Relaxed structures from a DFT study of Mn on Ba's site in BaTiO3 (R3m)

They can include metastable forms and reference structures, such as a clean host or a free molecule. Learned potentials proposed many of the starting structures, and made any amorphous part.

A periodic cell (Ba11MnO36Ti12, charge +1, net moment 4 μB), relaxed in HSE06 with forces of up to 0.15 eV/Å left:
60
Lattice="-5.6797 6.5584 -4.6628 2.8399 8.198 4.6628 5.6797 6.5584 -4.6628" pbc="T T T"
O 1.422 17.137 -6.956
O -2.866 9.735 -6.873
O 2.889 9.754 -6.904
O -1.416 12.242 -6.886
O 1.432 12.226 -6.923
O -0.001 14.67 -6.826
Ti -0.028 13.1 -6.01
Ti -2.743 8.246 -5.857
Ti 2.73 8.264 -5.854
Ba 2.84 11.473 -4.659
O 2.811 6.459 -4.556
O -4.372 8.809 -4.592
O 4.398 8.822 -4.599
O -1.443 8.982 -4.596
O 1.482 8.977 -4.622
O 0.006 11.372 -4.565
O 1.476 13.897 -4.567
O 4.247 13.924 -4.577
O 2.842 16.304 -4.563
Ba -0.01 16.381 -4.646
O 1.412 18.773 -4.623
O -2.788 6.442 -4.549
O -1.449 13.921 -4.54
Ti 2.837 14.723 -3.649
Ti -0.059 9.939 -3.473
Ti 5.671 9.963 -3.421
Ba 2.857 8.179 -2.36
Ba -2.871 8.185 -2.349
O -1.376 10.6 -2.29
O 1.444 10.631 -2.278
O 4.281 10.583 -2.32
O -2.842 12.961 -2.263
Ba -0.034 13.148 -2.325
Ba 5.692 13.156 -2.311
Ba 2.828 18.021 -2.342
O -1.375 5.751 -2.236
O 1.398 5.751 -2.23
O 0.016 8.142 -2.248
O 2.861 13.035 -2.243
O 1.346 15.556 -2.23
O 4.344 15.567 -2.236
O -1.525 15.507 -2.058
Ti -0.012 6.588 -1.294
Ti -2.864 11.594 -1.162
Ti 2.75 11.555 -1.204
Mn 0.007 1.129 -0.73
Ba 2.821 4.928 0.003
Ba -0.005 9.833 0.011
O -1.394 12.227 0.047
O 1.452 12.246 -0.003
Ba 2.842 14.759 -0.008
O 0.011 4.809 0.102
O 1.438 7.402 0.135
O 2.857 9.769 0.122
O 4.312 12.275 0.056
Ti 2.837 8.192 1.046
Ti 5.74 13.162 1.027
Ti -0.156 13.183 1.082
Ba 2.841 11.672 2.191
O 1.556 8.955 2.598

A periodic cell (Ba11MnO36Ti12, net moment 3 μB), relaxed in HSE06 with forces of up to 0.15 eV/Å left:
60
Lattice="-5.6797 6.5584 -4.6628 2.8399 8.198 4.6628 5.6797 6.5584 -4.6628" pbc="T T T"
O 1.37 17.101 -7.008
O -2.881 9.734 -6.872
O 2.904 9.759 -6.895
O -1.425 12.25 -6.873
O 1.428 12.253 -6.897
O -0.011 14.658 -6.833
Ti -0.021 13.095 -5.993
Ti -2.731 8.239 -5.853
Ti 2.732 8.255 -5.846
Ba 0.01 6.566 -4.669
O -2.77 6.463 -4.553
O 2.786 6.468 -4.562
O -4.38 8.784 -4.618
O 4.392 8.78 -4.62
O -1.444 8.978 -4.613
O 1.5 8.973 -4.627
O 0.015 11.378 -4.567
Ba 2.84 11.475 -4.647
O -1.442 13.919 -4.55
O 1.473 13.912 -4.567
O 4.237 13.938 -4.573
O 2.842 16.325 -4.577
Ti 2.835 14.735 -3.645
Ti -0.047 9.94 -3.451
Ti 5.67 9.956 -3.419
Ba 0.003 3.472 -2.466
Ba -2.873 8.179 -2.355
O 0.017 8.15 -2.255
Ba 2.856 8.181 -2.348
O -1.337 10.574 -2.328
O 1.456 10.63 -2.271
O 4.262 10.579 -2.324
O -2.841 13.001 -2.325
Ba -0.039 13.148 -2.313
Ba 5.707 13.151 -2.297
O 1.359 15.559 -2.254
O 4.333 15.57 -2.253
Ba 2.839 18.043 -2.34
O -1.38 5.761 -2.223
O 1.377 5.76 -2.201
O 2.858 13.046 -2.244
O -1.518 15.504 -2.081
Ti -0.009 6.586 -1.286
Ti -2.835 11.564 -1.17
Ti 2.769 11.564 -1.181
Mn 0.004 1.099 -0.76
Ba 2.819 4.917 0.005
Ba 0.016 9.832 0.019
Ba 5.654 9.828 0.008
O 1.457 12.255 0.01
O 4.27 12.265 0.044
O -0.007 4.813 0.084
O 1.423 7.395 0.12
O 2.851 9.76 0.13
O -1.336 12.265 0.112
O 7.024 12.255 0.11
Ti 5.768 13.161 1.043
Ti 2.837 8.146 1.063
Ti -0.138 13.187 1.091
O 1.547 8.948 2.575

A periodic cell (Ba11MnO36Ti12, charge -1), relaxed in HSE06:
60
Lattice="-5.6797 6.5584 -4.6628 2.8399 8.198 4.6628 5.6797 6.5584 -4.6628" pbc="T T T"
Ba -0.031 9.84 -6.979
O -2.886 9.76 -6.855
O 2.793 9.808 -6.885
O -1.446 12.307 -6.871
O 1.388 12.319 -6.856
O -0.017 14.771 -6.875
O 1.482 17.292 -6.861
Ti -0.023 13.125 -6.049
Ba 2.843 11.469 -4.686
Ba 0.017 16.402 -4.652
O 2.761 6.521 -4.576
O 4.243 9.088 -4.579
O -0.011 11.4 -4.576
O 1.505 13.988 -4.574
O -2.924 6.651 -4.507
O -1.404 9.027 -4.527
O 1.36 9.022 -4.529
O -1.442 13.966 -4.533
O 4.255 13.983 -4.544
O 2.851 16.379 -4.543
Ti 0.003 9.795 -3.599
Ti 5.655 9.769 -3.643
Ti 2.898 14.776 -3.6
Ba 0.204 13.007 -2.521
Ba 2.84 8.186 -2.362
Ba -2.872 8.229 -2.323
Ba 5.719 13.124 -2.321
O -1.406 5.785 -2.221
O 1.36 5.773 -2.203
O -0.007 8.18 -2.199
O -1.45 10.729 -2.196
O 1.489 10.661 -2.206
O 4.24 10.673 -2.199
O 2.876 13.067 -2.228
O 1.342 15.579 -2.197
O 4.253 15.594 -2.221
O -2.795 13.2 -2.101
O -1.47 15.511 -2.094
Ti -0.021 6.532 -1.265
Ti 2.911 11.466 -1.25
Ti 5.721 16.372 -1.286
Ti -2.82 11.496 -1.223
Ti -0.028 16.376 -1.223
Mn -1.648 14.066 -0.686
Ba 2.823 4.91 -0.003
Ba 0.028 9.857 -0.01
Ba 2.828 14.734 -0.014
O 1.393 2.568 0.118
O -0.033 4.909 0.111
O 2.866 9.813 0.147
O 4.239 12.313 0.12
O 6.984 12.262 0.121
O 1.286 12.372 0.087
O 1.488 7.387 0.152
O -1.552 12.317 0.157
Ti 5.721 13.161 1.026
Ti 2.86 8.189 1.085
Ti -0.08 13.147 1.068
Ba 2.827 11.469 2.328
O 1.32 9.079 2.369

A periodic cell (Ba11MnO36Ti12, charge -1, net moment 4 μB), relaxed in HSE06:
60
Lattice="-5.6797 6.5584 -4.6628 2.8399 8.198 4.6628 5.6797 6.5584 -4.6628" pbc="T T T"
O -2.858 9.782 -6.87
O 2.827 9.764 -6.868
O -1.417 12.307 -6.872
O 1.385 12.316 -6.874
O -0.005 14.747 -6.871
O 1.472 17.257 -6.867
Ti -0.014 13.118 -6.004
Ba -2.848 11.458 -4.667
Ba 2.847 11.47 -4.653
Ba 0.015 16.407 -4.666
O 2.785 6.528 -4.554
O -2.978 6.619 -4.633
O -1.398 9.017 -4.55
O 4.255 9.062 -4.555
O -0.002 11.423 -4.553
O 2.863 16.378 -4.553
O 1.368 9.031 -4.535
O -1.445 13.955 -4.547
O 1.487 13.971 -4.548
O 4.246 13.971 -4.546
Ti 0.012 9.811 -3.6
Ti 5.663 9.779 -3.624
Ti 2.887 14.759 -3.598
Ba -2.86 8.195 -2.359
Ba 2.848 8.195 -2.353
Ba 0.088 13.071 -2.389
Ba 2.851 18.044 -2.351
Ba 5.714 13.101 -2.324
O -1.379 5.789 -2.208
O 1.378 5.776 -2.205
O 0 8.188 -2.208
O -1.455 10.695 -2.223
O 1.461 10.676 -2.215
O 4.223 10.673 -2.201
O 2.852 13.079 -2.225
O -2.833 13.163 -2.179
O -1.454 15.555 -2.178
O 1.372 15.595 -2.222
O 4.277 15.572 -2.22
Ti 0.005 6.548 -1.26
Ti 5.736 16.352 -1.262
Ti -2.803 11.468 -1.235
Ti 2.866 11.482 -1.246
Ti 0.021 16.37 -1.235
Mn -2.152 14.357 -0.495
Ba 0.024 9.85 -0.002
O -1.534 12.381 0.026
Ba 2.84 14.737 -0.009
O 1.373 2.517 0.111
O -0.015 4.892 0.117
O 1.464 7.394 0.123
O 2.851 9.802 0.125
O 1.388 12.316 0.084
O 4.278 12.315 0.115
O 7.034 12.312 0.111
Ti 5.726 13.149 1.04
Ti 2.857 8.185 1.062
Ti 0.036 13.091 1.161
Ba 2.866 11.458 2.338
O 1.379 9.034 2.436

A periodic cell (Ba11MnO36Ti12, net moment 1 μB), relaxed in HSE06 with forces of up to 0.18 eV/Å left:
60
Lattice="-5.6797 6.5584 -4.6628 2.8399 8.198 4.6628 5.6797 6.5584 -4.6628" pbc="T T T"
Ba 0.007 9.867 -7
O -2.865 9.759 -6.862
O 2.805 9.842 -6.915
O -1.449 12.303 -6.876
O -0.023 14.767 -6.877
O 1.479 17.272 -6.867
O 1.379 12.32 -6.812
Ti -0.034 13.126 -6.036
Ba 2.836 11.478 -4.656
Ba 0.017 16.392 -4.654
O 2.782 6.536 -4.592
O 4.239 9.08 -4.594
O -2.98 6.542 -4.52
O -1.428 9.001 -4.54
O 1.35 9.039 -4.534
O -0.03 11.404 -4.543
O -1.451 13.958 -4.532
O 1.488 14.004 -4.543
O 4.235 13.984 -4.544
O 2.863 16.415 -4.548
Ti 5.653 9.754 -3.652
Ti 0.009 9.809 -3.595
Ti 2.888 14.763 -3.595
Ba 2.846 8.188 -2.372
Ba 0.145 13.04 -2.45
Ba -2.879 8.184 -2.343
Ba 5.725 13.112 -2.333
O -1.422 5.764 -2.237
O 1.357 5.772 -2.217
O -0.015 8.161 -2.207
O -1.468 10.716 -2.194
O 1.467 10.667 -2.201
O 4.232 10.676 -2.211
O 2.865 13.083 -2.22
O 1.354 15.594 -2.186
O 4.274 15.609 -2.224
O -2.836 13.191 -2.11
O -1.461 15.52 -2.099
Ti 0.006 6.53 -1.264
Ti 2.916 11.463 -1.261
Ti 5.735 16.345 -1.274
Ti -2.851 11.43 -1.226
Ti 0.039 16.423 -1.214
Mn -1.876 14.208 -0.682
Ba 2.829 4.912 0.001
Ba 0.023 9.835 -0.019
Ba 2.849 14.744 -0.015
O 1.386 2.539 0.117
O -0.028 4.898 0.102
O 1.472 7.386 0.12
O 2.869 9.806 0.131
O 4.267 12.311 0.109
O 7.019 12.282 0.12
O -1.466 12.438 0.112
O 1.333 12.351 0.13
Ti 5.743 13.169 1.011
Ti 2.855 8.182 1.062
Ti 0.03 13.081 1.156
Ba 2.87 11.446 2.342
O 1.332 9.081 2.374

A periodic cell (Ba11MnO36Ti12, net moment 5 μB), relaxed in HSE06:
60
Lattice="-5.6797 6.5584 -4.6628 2.8399 8.198 4.6628 5.6797 6.5584 -4.6628" pbc="T T T"
O -2.851 9.762 -6.869
O 2.822 9.836 -6.921
O -1.441 12.31 -6.881
O 1.355 12.332 -6.861
O -0.023 14.76 -6.883
O 1.485 17.264 -6.867
Ti -0.035 13.129 -6.02
Ba 2.832 11.477 -4.673
Ba 0.016 16.405 -4.661
O 2.806 6.548 -4.583
O 4.243 9.064 -4.581
O 2.864 16.403 -4.552
O -2.945 6.522 -4.549
O -1.42 9.003 -4.548
O 1.354 9.044 -4.538
O -0.026 11.415 -4.547
O -1.446 13.956 -4.538
O 1.479 13.993 -4.545
O 4.231 13.971 -4.547
Ti 0.007 9.828 -3.601
Ti 5.649 9.758 -3.647
Ti 2.87 14.75 -3.603
Ba -2.862 8.177 -2.355
Ba 2.837 8.194 -2.356
Ba 0.073 13.077 -2.387
Ba 5.719 13.102 -2.342
Ba 2.858 18.05 -2.346
O -1.42 5.762 -2.244
O 1.365 5.769 -2.216
O -0.009 8.153 -2.204
O -1.453 10.695 -2.204
O 1.462 10.674 -2.206
O 4.226 10.678 -2.214
O 2.856 13.086 -2.221
O 1.376 15.591 -2.203
O 4.301 15.605 -2.222
O -2.813 13.164 -2.129
O -1.439 15.535 -2.127
Ti 0.005 6.532 -1.271
Ti 2.892 11.471 -1.271
Ti 5.737 16.343 -1.269
Ti -2.829 11.429 -1.238
Ti 0.046 16.407 -1.234
Mn -2.182 14.383 -0.482
Ba 2.824 4.9 -0.005
Ba 0.029 9.822 -0.009
Ba 2.858 14.748 -0.013
O 1.366 2.485 0.114
O -0.02 4.882 0.104
O 1.472 7.381 0.127
O 2.866 9.803 0.13
O 1.362 12.337 0.119
O 4.293 12.32 0.105
O 7.061 12.331 0.115
O -1.436 12.405 0.107
Ti 5.744 13.168 1.018
Ti 2.866 8.182 1.064
Ti 0.038 13.07 1.121
Ba 2.872 11.453 2.333
O 1.378 9.052 2.43

A periodic cell (Ba11MnO36Ti12, charge -1, net moment 4 μB), relaxed in HSE06:
60
Lattice="-5.6797 6.5584 -4.6628 2.8399 8.198 4.6628 5.6797 6.5584 -4.6628" pbc="T T T"
Ba 0.004 9.843 -6.976
O -2.863 9.781 -6.885
O 2.867 9.778 -6.891
O -1.41 12.298 -6.86
O 1.409 12.296 -6.867
O 0.002 14.74 -6.855
O 1.464 17.256 -6.858
Ti 0.005 13.086 -5.996
Ba -2.844 11.468 -4.656
Ba 2.846 11.463 -4.663
Ba 0.001 16.399 -4.654
O -2.874 6.505 -4.561
O 2.875 6.503 -4.556
O -1.49 8.951 -4.64
O 1.493 8.951 -4.639
O 4.313 9.02 -4.554
O 0 11.453 -4.577
O 1.474 13.959 -4.56
O 4.227 13.965 -4.561
O 2.845 16.382 -4.552
O 1.396 18.853 -4.533
Ti 5.679 9.767 -3.616
Ti 2.84 14.735 -3.601
Ti 0.003 9.879 -3.503
Ba -2.861 8.186 -2.36
Ba 2.866 8.187 -2.366
Ba -0.008 13.135 -2.346
Ba 5.691 13.11 -2.342
O 1.366 15.572 -2.256
O 4.316 15.571 -2.252
O -1.383 5.777 -2.21
O 1.385 5.781 -2.207
O 0.001 8.177 -2.226
O -1.485 10.711 -2.207
O 1.485 10.693 -2.208
O 4.225 10.683 -2.199
O 2.849 13.104 -2.234
O -2.844 13.155 -2.108
O -1.475 15.546 -2.149
Ti -0.002 6.55 -1.272
Ti 2.851 11.492 -1.263
Ti -2.847 11.45 -1.209
Ti 0.074 16.438 -1.201
Ti 5.608 16.432 -1.208
Ba 0.003 9.849 0.018
Ba 2.84 14.76 -0.011
O 1.376 2.472 0.111
O -0.001 4.871 0.116
O 1.448 7.404 0.125
O 4.215 7.406 0.124
O 2.837 9.821 0.116
O -1.395 12.293 0.127
O 1.38 12.339 0.109
O 4.305 12.336 0.115
Ti 2.841 8.218 1.038
Ti -0.055 13.139 1.034
Ti 5.739 13.139 1.04
Ba 2.841 11.483 2.32
O 1.468 8.989 2.515
Mn 2.837 8.242 3.904

A periodic cell (Ba11MnO36Ti12, charge +3, net moment 2 μB), relaxed in HSE06 with forces of up to 0.10 eV/Å left:
60
Lattice="-5.6797 6.5584 -4.6628 2.8399 8.198 4.6628 5.6797 6.5584 -4.6628" pbc="T T T"
O -2.881 9.827 -6.884
Ba 0.014 9.832 -6.939
O -1.436 12.288 -6.923
O 1.416 12.264 -6.863
O 0.02 14.741 -6.861
Ti -0.032 13.151 -6.028
Ti -2.668 8.293 -5.896
Ti 2.737 8.173 -5.663
O -4.526 8.415 -4.839
O 2.798 6.534 -4.561
Ba 0.003 6.579 -4.619
O -1.582 8.935 -4.585
O 1.419 8.959 -4.636
O -0.042 11.364 -4.565
Ba 2.803 11.514 -4.613
O 4.216 13.949 -4.556
O 1.465 13.973 -4.564
O 2.857 16.402 -4.578
O 4.17 9.086 -4.499
Ti 2.831 14.707 -3.618
Ti 3.005 4.991 -3.547
Ti 5.406 9.871 -3.466
Ti 0.03 9.987 -3.389
O -1.376 15.529 -2.433
O -2.768 3.297 -2.252
Ba 0.001 3.344 -2.308
O -1.427 5.805 -2.293
Ba -2.887 8.176 -2.349
Ba 2.786 8.204 -2.314
O 1.365 10.628 -2.332
O 4.281 10.648 -2.264
Ba 0.049 13.117 -2.348
Ba 5.742 13.14 -2.29
O 1.355 5.794 -2.208
O -0.029 8.171 -2.225
O -1.414 10.71 -2.235
O -4.105 10.761 -2.207
O 2.861 13.101 -2.239
O 1.435 15.587 -2.225
O 4.477 15.611 -2.226
O -2.639 13.339 -1.885
Ti -0.038 6.572 -1.305
Ti -2.807 11.413 -1.119
Ti 2.854 11.673 -1.055
O -0.564 14.785 -0.151
Ba 2.822 4.939 0.013
O 4.21 7.336 0.025
Ba -0.004 9.813 0.039
O 2.793 9.807 0.039
Ba 5.697 9.866 -0.005
O 4.21 12.286 0.031
O 1.421 12.352 0.027
O 0.05 4.755 0.108
O 7.035 12.289 0.131
O 1.423 7.379 0.172
O -1.335 12.181 0.209
Ti 2.85 8.223 0.926
Ti -0.133 12.936 1.291
O 1.835 8.979 2.705
Mn 3.346 8.442 3.607

A periodic cell (Ba11MnO36Ti12, charge +5), relaxed in DD-RSH-CAM with forces of up to 0.17 eV/Å left:
60
Lattice="-5.6797 6.5584 -4.6628 2.8399 8.198 4.6628 5.6797 6.5584 -4.6628" pbc="T T T"
O 1.345 12.33 -6.894
O 1.585 17.378 -6.781
Ti -0.085 13.012 -6.089
Ti 2.497 8.129 -5.573
O -1.638 8.996 -4.71
O 1.207 8.954 -4.695
O -0.045 11.445 -4.669
Ba 2.745 11.528 -4.693
O -1.352 13.934 -4.654
Ba 0.076 16.407 -4.724
O 2.645 6.554 -4.605
O 5.511 6.765 -4.596
O 3.963 9.008 -4.638
O 1.62 14.055 -4.601
O 3.02 16.443 -4.621
Ti 2.96 14.774 -3.695
Ti -0.048 10.005 -3.482
Ti 5.153 9.544 -3.423
Ba -3.017 8.249 -2.497
Ba 0.223 13.085 -2.492
O -1.538 5.81 -2.38
O 1.307 10.575 -2.43
Ba 2.859 18.081 -2.401
O 4.163 5.709 -2.285
O -0.136 8.22 -2.336
O 5.6 8.186 -2.263
O 4.152 10.61 -2.276
O -1.408 10.742 -2.324
O 2.887 13.032 -2.262
Ba 5.744 13.067 -2.338
O 1.472 15.622 -2.345
O 4.471 15.573 -2.326
Ba 2.632 8.122 -2.248
O 1.206 5.823 -2.149
O -2.672 13.332 -2.086
O -1.537 15.51 -2.12
Ti -0.205 6.689 -1.442
Ti 0.222 16.439 -1.369
Ti -2.763 11.421 -1.214
Ti 2.952 11.597 -1.129
Mn -1.943 14.345 -0.736
O -0.285 14.847 -0.148
Ba 2.824 4.966 -0.028
O -1.347 7.293 0.049
Ba 0.087 9.828 -0.016
O 1.35 12.329 0.005
O 4.205 12.283 -0.001
O -1.462 12.67 -0.045
Ba 2.731 14.705 -0.049
O 0.936 3.199 0.072
O 7 12.32 0.095
O 0.183 4.437 0.157
O 2.866 9.817 0.16
O 1.53 7.483 0.285
Ti 3.061 8.157 0.971
Ti 5.799 13.098 1.062
Ti 0.029 12.997 1.176
O -0.044 11.551 2.231
O 5.595 11.441 2.294
Ba 2.852 11.497 2.307

A periodic cell (Ba11MnO36Ti12, charge +5, net moment 2 μB), relaxed in DD-RSH-CAM with forces of up to 0.12 eV/Å left:
60
Lattice="-5.6797 6.5584 -4.6628 2.8399 8.198 4.6628 5.6797 6.5584 -4.6628" pbc="T T T"
O 1.343 12.322 -6.904
O 1.564 17.347 -6.773
Ti -0.085 13 -6.092
Ti 2.496 8.136 -5.579
O -3.087 6.694 -4.757
O 1.203 8.949 -4.695
O -1.629 9.023 -4.714
O -0.034 11.453 -4.671
Ba 2.756 11.523 -4.693
Ba 0.069 16.393 -4.708
O 2.674 6.558 -4.623
O 3.945 9.029 -4.635
O -1.364 13.939 -4.643
O 1.613 14.045 -4.59
O 3.007 16.433 -4.622
O 5.494 6.849 -4.514
Ti 2.963 14.765 -3.689
Ti -0.056 9.999 -3.486
Ti 5.159 9.532 -3.43
Ba -3.01 8.24 -2.478
Ba 0.255 13.064 -2.518
O -1.523 5.803 -2.359
O 1.302 10.576 -2.442
Ba 2.864 18.072 -2.405
O 4.16 5.7 -2.274
Ba 2.63 8.122 -2.259
O -0.14 8.217 -2.339
O 5.595 8.173 -2.264
O 4.159 10.602 -2.276
O -1.419 10.748 -2.331
O 2.886 13.032 -2.264
Ba 5.749 13.064 -2.344
O 1.455 15.623 -2.332
O 4.463 15.576 -2.329
O 1.214 5.826 -2.164
O -2.76 13.324 -2.107
Ti -0.183 6.692 -1.43
Ti 0.219 16.455 -1.359
Ti -2.789 11.406 -1.21
Ti 2.958 11.591 -1.123
Mn -1.824 14.275 -0.81
Ba 2.824 4.979 -0.024
Ba 0.071 9.844 -0.035
O 1.352 12.334 0.003
O 4.212 12.283 -0.011
O -1.45 12.604 -0.008
Ba 2.731 14.707 -0.046
O 0.938 3.218 0.065
O -1.354 7.299 0.054
O 2.85 9.819 0.139
O 7.009 12.31 0.092
O 0.174 4.454 0.162
O 1.51 7.49 0.243
Ti 3.035 8.162 0.96
Ti 5.813 13.093 1.064
Ti 0.038 12.989 1.197
O -0.034 11.543 2.245
Ba 2.847 11.501 2.301
O 5.605 11.457 2.293
O 4.113 9.005 2.525

A periodic cell (Ba11MnO36Ti12, charge +2, net moment 3 μB), relaxed in DD-RSH-CAM with forces of up to 0.13 eV/Å left:
60
Lattice="-5.6797 6.5584 -4.6628 2.8399 8.198 4.6628 5.6797 6.5584 -4.6628" pbc="T T T"
Ba 0.017 9.861 -6.951
O -2.87 9.816 -6.856
O -0.014 14.758 -6.866
O 2.89 9.739 -6.838
O 1.348 12.308 -6.849
Ti -0.03 13.138 -6.031
Ti -2.678 8.311 -5.878
Ti 2.693 8.279 -5.753
Ba 2.814 11.527 -4.676
Ba 0.072 16.423 -4.685
O -1.602 8.948 -4.562
O 1.346 8.963 -4.64
O -0.047 11.375 -4.574
O 4.244 13.934 -4.563
O 1.493 13.984 -4.554
O 2.878 16.362 -4.564
O 2.771 6.491 -4.54
O 4.073 9.053 -4.466
O 1.358 18.845 -4.509
Ti 3.006 5.012 -3.558
Ti 5.437 9.729 -3.609
Ti 2.876 14.756 -3.631
Ti 0.047 9.974 -3.427
Ba -0.025 3.358 -2.354
Ba -2.925 8.205 -2.368
O 1.373 10.603 -2.354
Ba 0.099 13.113 -2.389
O -1.318 15.536 -2.359
O -1.455 5.831 -2.283
Ba 2.765 8.175 -2.306
Ba 5.774 13.138 -2.277
O 4.219 5.743 -2.243
O 1.309 5.801 -2.177
O -0.045 8.181 -2.228
O 4.252 10.633 -2.238
O -1.394 10.729 -2.227
O -4.06 10.806 -2.187
O 2.872 13.045 -2.237
O 1.43 15.612 -2.204
O 4.421 15.553 -2.237
O -2.587 13.334 -1.828
Ti -0.099 6.602 -1.321
Ti 3.009 11.556 -1.19
Ti -2.754 11.486 -1.149
Mn -2.27 15.048 -0.917
O 1.048 2.002 -0.167
O -0.472 14.598 -0.093
Ba 2.804 4.948 0.006
Ba 0.016 9.844 0.029
O 4.202 12.25 0.023
Ba 2.858 14.744 -0.005
O -0.001 4.699 0.119
O 4.218 7.363 0.079
O 2.803 9.808 0.073
O 1.304 12.388 0.077
O 1.454 7.401 0.228
O -1.385 12.117 0.248
Ti 2.869 8.236 0.982
Ti -0.112 13.087 1.021
O 1.913 8.978 2.73

A periodic cell (Ba11MnO36Ti12, charge +1, net moment 4 μB), relaxed in DD-RSH-CAM with forces of up to 0.16 eV/Å left:
60
Lattice="-5.6797 6.5584 -4.6628 2.8399 8.198 4.6628 5.6797 6.5584 -4.6628" pbc="T T T"
O 1.422 17.144 -6.951
O -2.858 9.729 -6.864
O 2.883 9.749 -6.905
O -1.411 12.244 -6.884
O 1.428 12.225 -6.928
O -0.001 14.647 -6.823
Ti -0.025 13.084 -6.015
Ti 2.733 8.258 -5.86
Ba 2.84 11.47 -4.664
O 2.822 6.451 -4.551
O -4.372 8.806 -4.6
O 4.407 8.823 -4.605
O -1.445 8.982 -4.597
O 1.494 8.973 -4.635
O 0.004 11.363 -4.559
O 1.48 13.895 -4.567
O 4.245 13.928 -4.577
O 2.84 16.296 -4.553
O 1.416 18.779 -4.623
O -2.797 6.431 -4.537
O -1.456 13.927 -4.534
Ti 2.838 14.713 -3.656
Ti -0.07 9.929 -3.474
Ti 5.673 9.963 -3.416
Ba -0.001 3.492 -2.478
Ba 2.859 8.183 -2.366
Ba -2.875 8.193 -2.349
O -1.373 10.602 -2.299
O 1.452 10.639 -2.277
O 4.289 10.582 -2.322
O -2.847 12.949 -2.257
Ba -0.037 13.155 -2.326
Ba 5.683 13.163 -2.314
Ba 2.827 18.019 -2.336
O -1.37 5.762 -2.225
O 1.389 5.765 -2.213
O 0.014 8.146 -2.243
O 2.862 13.029 -2.241
O 1.345 15.557 -2.228
O 4.347 15.566 -2.238
O -1.527 15.514 -2.064
Ti -0.014 6.597 -1.295
Ti 2.738 11.548 -1.211
Ti -2.87 11.589 -1.161
Ti 0.095 16.436 -1.198
Mn 0.009 1.136 -0.742
Ba 2.817 4.935 0
Ba -0.01 9.838 0.007
Ba 5.669 9.824 0.009
O -1.396 12.228 0.049
O 1.459 12.246 -0.006
Ba 2.842 14.765 -0.01
O 0.015 4.806 0.116
O 1.434 7.411 0.138
O 2.856 9.767 0.122
O 4.326 12.291 0.075
Ti 2.834 8.196 1.039
Ti 5.749 13.156 1.024
Ti -0.171 13.177 1.084
O 1.564 8.958 2.59

A periodic cell (Ba11MnO36Ti12, net moment 1 μB), relaxed in DD-RSH-CAM:
60
Lattice="-5.6797 6.5584 -4.6628 2.8399 8.198 4.6628 5.6797 6.5584 -4.6628" pbc="T T T"
Ba 0.012 9.863 -7.003
O -2.858 9.753 -6.856
O 2.815 9.835 -6.921
O -1.449 12.312 -6.88
O -0.032 14.762 -6.881
O 1.487 17.271 -6.858
O 1.357 12.327 -6.826
Ti -0.043 13.132 -6.035
Ba 2.828 11.475 -4.67
Ba 0.018 16.401 -4.654
O 2.79 6.54 -4.593
O 4.237 9.075 -4.594
O -2.958 6.524 -4.528
O -1.427 9.004 -4.54
O 1.341 9.043 -4.531
O -0.035 11.401 -4.535
O -1.449 13.956 -4.536
O 1.497 14.006 -4.53
O 4.232 13.979 -4.545
O 2.868 16.408 -4.545
Ti 5.642 9.755 -3.659
Ti 0 9.815 -3.598
Ti 2.888 14.764 -3.599
Ba 2.832 8.196 -2.367
Ba 0.12 13.055 -2.422
Ba -2.88 8.18 -2.348
Ba 5.719 13.104 -2.345
O -1.423 5.76 -2.24
O 1.351 5.774 -2.214
O -0.017 8.151 -2.201
O -1.46 10.703 -2.194
O 1.475 10.678 -2.196
O 4.227 10.676 -2.212
O 2.862 13.076 -2.217
O 1.368 15.595 -2.186
O 4.296 15.61 -2.223
O -2.821 13.165 -2.127
O -1.435 15.524 -2.118
Ti -0.004 6.53 -1.275
Ti 2.911 11.468 -1.267
Ti 5.739 16.35 -1.28
Ti -2.835 11.43 -1.235
Ti 0.046 16.413 -1.226
Mn -2.026 14.297 -0.592
Ba 2.818 4.908 -0.001
Ba 0.029 9.832 -0.017
Ba 2.855 14.747 -0.017
O 1.368 2.513 0.114
O -0.027 4.881 0.101
O 1.474 7.389 0.126
O 2.871 9.798 0.134
O 1.348 12.347 0.137
O 4.29 12.321 0.108
O 7.037 12.307 0.117
O -1.441 12.424 0.109
Ti 5.748 13.174 1.007
Ti 2.863 8.18 1.058
Ti 0.036 13.077 1.134
Ba 2.877 11.448 2.332
O 1.353 9.069 2.4

A periodic cell (Ba11MnO36Ti12, net moment 5 μB), relaxed in DD-RSH-CAM:
60
Lattice="-5.6797 6.5584 -4.6628 2.8399 8.198 4.6628 5.6797 6.5584 -4.6628" pbc="T T T"
Ba 0.023 9.855 -7.002
O -2.847 9.752 -6.86
O 2.831 9.83 -6.917
O -1.45 12.318 -6.883
O 1.344 12.334 -6.855
O -0.036 14.757 -6.884
O 1.498 17.27 -6.857
Ti -0.048 13.131 -6.028
Ba 2.827 11.477 -4.68
Ba 0.017 16.403 -4.663
O 2.8 6.547 -4.582
O 4.238 9.068 -4.583
O -2.946 6.514 -4.543
O -1.427 9.004 -4.543
O 1.344 9.047 -4.53
O -0.029 11.408 -4.541
O -1.447 13.957 -4.544
O 1.493 13.997 -4.536
O 4.232 13.97 -4.546
O 2.867 16.402 -4.547
Ti 5.64 9.756 -3.654
Ti -0.008 9.825 -3.608
Ti 2.878 14.757 -3.608
Ba -2.874 8.175 -2.352
Ba 2.82 8.2 -2.358
Ba 0.079 13.079 -2.398
Ba 5.72 13.101 -2.348
O -1.418 5.76 -2.24
O 1.353 5.774 -2.213
O -0.017 8.148 -2.202
O -1.45 10.693 -2.201
O 1.472 10.683 -2.203
O 4.224 10.675 -2.216
O 2.858 13.076 -2.221
O 1.378 15.593 -2.198
O 4.311 15.606 -2.222
O -2.804 13.157 -2.126
O -1.427 15.531 -2.127
Ti -0.006 6.536 -1.277
Ti 2.896 11.471 -1.277
Ti 5.743 16.346 -1.274
Ti -2.819 11.433 -1.239
Ti 0.047 16.402 -1.238
Mn -2.188 14.387 -0.481
Ba 2.82 4.907 -0.006
Ba 0.029 9.825 -0.012
Ba 2.857 14.747 -0.02
O 1.357 2.483 0.115
O -0.019 4.868 0.102
O 1.479 7.388 0.133
O 2.87 9.795 0.133
O 1.362 12.338 0.124
O 4.307 12.322 0.105
O 7.062 12.336 0.117
O -1.428 12.406 0.112
Ti 5.746 13.174 1.01
Ti 2.87 8.181 1.062
Ti 0.04 13.072 1.114
Ba 2.883 11.451 2.324
O 1.379 9.055 2.43
